Computed values

parascandolaite (F3KMg) by r2SCAN → mean atomic volume 12.6 Å³/atom; vs experiment: volume 12.70 Å³/atom (diffraction)